First-principles data

formula & symmetry & case & method & remark & result & expt. \\
\hline
φ-In$_2$Ag & I4/mcm, No. 140 & - & WC & doubtful & density of states within about 0.4 eV of the Fermi energy 0.354 states/eV per atom & - \\
Ni$_2$RhIr & I-4m2, No. 119 & (100) slab, 3.6 Å film & HSE06 & doubtful: it includes the strain energy of another functional's geometry & surface energy γ 2.52 J/m2 & - \\
TaRuRhGa & I-4m2 & (100) surface, 10.3 Å film & TM & - & calculated band gap 0.00 eV & - \\
HfTa3Pt4Si4 & Pm & - & r2SCAN & - & density of states within about 0.4 eV of the Fermi energy 0.462 states/eV per atom; ΔE$_{mix}$ vs. Pnma HfPtSi and Pnma TaPtSi 5.247 meV/atom & - \\
molybdenum hemicarbide & R-3m, No. 166 & (11-20) slab, 10.4 Å film & r²SCAN+SOC & - & density of states within about 0.2 eV of the Fermi energy 0.793 states/eV per atom & - \\
double perovskite ReInSr$_2$O$_6$ & - & (010) slab, 8.6 Å film & BLYP & doubtful: the gap is so narrow that the bands may be crossed or inverted & calculated band gap 0.10 eV & - \\
BiSc$_2$SbTe$_6$ & P1, No. 1 & As atom occupying a Te lattice site (site 4 of 6), 1 in 18 & r²SCAN+D3(BJ) & - & a 4.236 angstrom; unit cell dimension b 4.237 angstrom; unit cell dimension c 20.74 angstrom; mean distance between the dopant and its 3 nearest neighbours 2.663 angstrom; relative variation of the volume per atom -0.540 % & - \\
Ga$_7$CuBa$_2$ & C222, No. 21 & Zn atom occupying a Ga lattice site (site 1 of 5), 1 in 21 & r²SCAN+SOC & doubtful: it includes the strain energy of another functional's geometry & substitution energy 0.29 eV & - \\
Sn3Ge5Se2Te6 & Cm & neutral Se-on-Sn antisite (site 1 of 3), 48-atom cell, from the pure elements & PET-OMat-S (machine-learned potential) & - & ΔE$_f$ 1.10 eV & - \\
Al2CeGe2 (11-20) surface & P-3m1, trigonal & 8.5 Å slab & MS-PBEl & doubtful: it includes the strain energy of another functional's geometry & surface energy γ 0.94 J/m2 & - \\
V4WRu & Cmmm & (100) surface, 10.5 Å film & HSE06 & - & vacuum work function 4.73 eV & - \\
Al$_2$W$_5$Ti & P-4m2, No. 115 & - & r2SCAN & - & density of states within about 0.4 eV of the Fermi energy 0.509 states/eV per atom & - \\
Ge2Si3 & I41 & neutral Li interstitial, 40-atom cell & PBEsol & - & calculated widest gap in the density of states around E$_F$ 0.402 eV; calculated E$_{LUMO}$ − E$_{HOMO}$ 0.000 eV & - \\
CaTaNb2O8 & Cm & - & MACE-MPA-0 (machine-learned potential) & - & Voigt–Reuss–Hill shear modulus 31.98 GPa; Hill-averaged Young's modulus 88.53 GPa; highest Γ-point phonon frequency of the simulation cell 844.9 cm-1; ΔE$_{mix}$ vs. Cm CaNb$_3$O$_8$ and Cm CaTa$_3$O$_8$ -1.548 meV/atom; Poisson's ratio (Voigt–Reuss–Hill average) 0.384; v$_L$ (polycrystal) 5.853 km s⁻¹ & - \\
RaAlSiH & P3m1 & - & HSE06 & - & photon energy at which the absorption coefficient reaches 10 μm⁻¹ 1.796 eV; reflectance (589 nm) 38.06 %; optical constant n at 589 nm 4.135; extinction coefficient κ (λ = 589 nm) 0.578; optical constant n at 193 nm 1.097; extinction coefficient κ (λ = 193 nm) 2.086 & - \\
SnMgP & P4/nmm, No. 129 & (100) slab, 17.5 Å film & PBEsol & - & vacuum work function 3.89 eV & - \\
Ti$_3$Te$_5$ & P-1, No. 2 & - & LDA & - & density of states within about 0.4 eV of the Fermi energy 0.747 states/eV per atom & - \\
Bi$_2$CsF$_7$ & Cmmm, No. 65 & - & r²SCAN+SOC & - & direction-averaged hole mass m$_h$ (harmonic mean) 0.728 m₀ & - \\
Y4CuZn2Ga & R-3m & (11-20) surface, 12.4 Å film & HSE03 & - & calculated band gap 0.00 eV & - \\
Zn$_2$RuY & I4/mmm, No. 139 & (100) slab, 8.0 Å film & HSE06 & - & vacuum work function 3.62 eV & - \\
Y$_4$PSe$_2$S & P2/m, No. 10 & Sb atom occupying a P lattice site, 1 in 4 & r2SCAN & - & density of states within about 0.4 eV of the Fermi energy 0.377 states/eV per atom & - \\
RhSrNaF6 & P312, trigonal & La atom occupying a Sr lattice site (La_Sr), 25% La-doped & ωB97X & - & calculated widest gap in the density of states around E$_F$ 3.539 eV; calculated E$_{LUMO}$ − E$_{HOMO}$ 0.000 eV; net spin magnetic moment per cell 1 μB; highest spin magnetic moment among all atomic sites 0.448 μB & - \\
strontium borophosphate & P3$_1$, No. 144 & - & r2SCAN & - & a 6.863 angstrom; unit cell dimension c 6.823 angstrom & - \\
ordered Zn$_{0.2}$Cd$_{0.8}$S & I-4, No. 82 & - & PBEsol & - & mean atomic volume 23.6 A^3/atom & - \\
Ca2AgIn & Fm-3m & - & PBEsol & - & density of states within about 0.2 eV of the Fermi energy 0.644 states/eV per atom; average Fermi velocity 6.606 10⁵ m/s; Voigt–Reuss–Hill shear modulus 19.11 GPa; Hill-averaged Young's modulus 49.62 GPa; elastic stiffness c11 51.63 GPa; elastic stiffness c12 35.64 GPa & - \\
ZnGePAs & Cc & - & MACE-MPA-0 (machine-learned potential) & - & formation enthalpy -0.20 eV/atom & - \\
Ni$_2$LaGeN & Cmcm, No. 63 & (100) slab, 5.5 Å film & HSE06 & - & calculated band gap 0.00 eV & - \\
SnCuSb & P3m1, No. 156 & neutral missing Sb atom, 27-atom cell, from the pure elements & HSE06 & doubtful: it includes the strain energy of another functional's geometry & ΔE$_f$ 1.12 eV & - \\
Sn$_4$Mn$_4$Y$_2$La & Immm, No. 71 & - & PBEsol & - & magnetic moment per atom 1.13 Bohr magnetons per atom & - \\
NiCo$_3$ & R-3m, No. 166 & (11-20) slab, 3.7 Å film & PBEsol & - & surface energy γ 2.87 J/m2 & - \\
Nb$_2$Se & C2/m, No. 12 & - & MACE-MPA-0 (machine-learned potential) & - & mean atomic volume 18.8 A^3/atom & volume = 18.51 Å³/atom (diffraction) \\
GaZnCuIr & - & (100) slab, about 10 Å thick, with Li for the outermost Cu & LDA & doubtful & density of states within about 0.2 eV of the Fermi energy 0.363 states/eV per atom & - \\